{"formula": "MgPbSn2S3Se", "sg": "Pm", "xc": "MN15", "remark": "doubtful", "calculated lowest direct bandgap [eV]": 1.684}
{"formula": "MgZnIn4O8", "sg": "F-43m", "case": "-0.75% uniaxial strain along [111]", "xc": "optPBE-vdW", "calculated lowest direct bandgap [eV]": 1.755}
{"formula": "ordered ZnS₀.₂₅Se₀.₇₅", "sg": "P-4m2", "xc": "DSH", "calculated lowest direct bandgap [eV]": 3.144}
{"formula": "wolframite-type ScTaO₄", "case": "+2% uniaxial strain along [100], other dimensions held", "xc": "hybrid DFT (HSE06)", "calculated lowest direct bandgap [eV]": 5.679}
{"formula": "cadmium zinc telluride Cd₂ZnTe₃", "sg": "Imm2", "xc": "DFT (LDA)", "calculated lowest direct bandgap [eV]": 0.523}
{"formula": "MgZnSn2As4", "sg": "I-4", "xc": "evGW0@r²SCAN", "calculated lowest direct bandgap [eV]": 1.042}
{"formula": "GaAlSSe₂", "sg": "Cc", "case": "-4.5% biaxial strain in the (001) plane", "xc": "PBE0-1/3", "calculated lowest direct bandgap [eV]": 4.512, "elastic strain energy [meV per atom]": 29.63, "mean in-plane stress (negative in compression) [GPa]": -4.989}
{"formula": "cesium rubidium tin oxide CsRbSn₂O₃", "sg": "R-3m", "case": "at 1.5 GPa", "xc": "DFT (r2SCAN)", "calculated lowest direct bandgap [eV]": 1.249}
{"formula": "Si2CSn", "sg": "Fmm2", "case": "+3.6% biaxial strain in the (001) plane, other dimensions held", "xc": "hybrid DFT (HSE06)", "calculated lowest direct bandgap [eV]": 0.290}
{"formula": "Lu3Si2N3O4", "sg": "I-4m2", "xc": "AM05", "calculated lowest direct bandgap [eV]": 2.482}
{"formula": "Cd3Hg2S4Te", "sg": "Imm2", "xc": "GW (G0W0@r²SCAN)", "calculated lowest direct bandgap [eV]": 0.667}
{"formula": "MgGa₂SiO₆", "sg": "R3", "xc": "DD-r²SCANH", "calculated lowest direct bandgap [eV]": 7.340}
{"formula": "MgZn2O3", "sg": "P3m1", "case": "at 20 GPa", "xc": "PBE0", "calculated lowest direct bandgap [eV]": 3.978, "experiment": "MgZn2O3 (alloy, P63mc): band gap 3.99 eV (film, optical transmission)"}
{"formula": "ZrHf₂SSe₅", "sg": "P3m1", "xc": "hybrid DFT (HSE06)", "calculated lowest direct bandgap [eV]": 1.687}
{"formula": "ordered Cs₁.₅Rb₀.₅AuP", "sg": "Pm", "case": "-1.5% biaxial strain in the (001) plane", "xc": "r²SCAN0", "calculated lowest direct bandgap [eV]": 2.227}
{"formula": "ordered Mg₀.₅Cd₀.₂₅Zn₀.₂₅O", "sg": "I-42m", "case": "+2.4% biaxial strain in the (001) plane, other dimensions held", "xc": "hybrid DFT (HSE06)", "calculated lowest direct bandgap [eV]": 2.869}